Simulation summary

compound; symmetry; case; functional; V/N [Å^3/atom]; measured
HfWCN; #156; -; r2SCAN+D3(BJ)-ATM; 11.1; -
HfSnTe4; I-4; -; DFT-LDA; 34.3; -
Zn4TeSe3; P-43m; -; GGA-PBEsol; 23.8; -
Ir3Rh; #187; -; PET-OMat-S (machine-learned potential); 14.4; -
BeZnS2; #156; -; GGA-PBEsol; 16.7; -
platinum; -; biaxially strained by +1.2% in the (001) plane; MACE-MPA-0 (machine-learned potential); 15.8; unstrained Pt (Fm-3m): volume 15.09 Å³/atom (diffraction)
silver copper sulfide; #63; -; PET-OMAD-S (machine-learned potential); 17.6; volume 18.00 Å³/atom (diffraction)
Nb2TaRu3; #123; -; GGA-PBEsol; 15.5; -
thallium gallium diselenide; #140; -; r²SCAN; 26.7; volume 26.01 Å³/atom (diffraction)
Nb2Si; #164; -; r²SCAN; 17.7; -
gallium antimonide; -; -; CHGNet 0.3.0+D3(BJ) (machine-learned potential); 28.3; -
Ba3Al3SiGe2H3; #146; -; PET-OMAD-S (machine-learned potential); 20.6; -
MgCd2S3; #119; -; GGA-PBE; 25.5; -
B2 PdCu; Pm-3m; -; DFT-LDA; 12.6; volume 13.34 Å³/atom (diffraction)
Sc2GaN3; #139; -3% [001] uniaxial strain; GGA-PBEsol; 10.5; -
lanthanum monohydride; #194; -; DFT-LDA; 16.7; -